Cu₂CdSiS₄ (Pc); HSE; calculated bandgap energy 2.5 eV; vs experiment: Cu2CdSiS4 (Pmn21): band gap = 2.52 eV (powder, UV/Vis/NIR diffuse reflectance)
AgMn₁₄S₁₄I (I4̄); HSE; crystallographic density Dx 3.51 g/cm³
Ni₂PtTe₂ (P2₁/m); r²SCAN; crystallographic density Dx 10.01 g/cm³; decomposition energy (negative if stable) 107 meV atom⁻¹; cohesive energy of the solid 4.06 eV per atom; N(EF) 0.56 per eV per atom
Na₁₃Ta₃W₂Se₂₀ (Cc); HSE; calculated bandgap energy 1.8 eV
Li₇MgGa₃Al₄O₁₅ (C2/m), neutral vacant Ga site, Ga-rich; r²SCAN; E_f 9.1 eV
KLiTa₄Te₃ (Cmcm); r²SCAN; G-modulus 19 GPa; E 50 GPa
Na₆MgAl₄SnO₁₂ (C2); r²SCAN; mean atomic volume 10 Å³/atom
RbNaNi₂RhPtAl₂Si₂ (Pmm2); r²SCAN+rVV10; enthalpy of formation -0.5 eV per atom
CaGeO3 perovskite (Pnma), (120) surface; r²SCAN; surface energy per unit area 1.1 J/m²
Bi3Ge5BTeO18 (P1); r²SCANh; net magnetization 0.0 μ_B/atom
ZnBeS₂ (Pmn2₁); r²SCAN; crystallographic density Dx 3.40 g/cm³; decomposition energy (negative if stable) 39 meV atom⁻¹; cohesive energy of the solid 3.86 eV per atom
AuVO₃ (Pbcm); r²SCAN; mean atomic volume 16 Å³/atom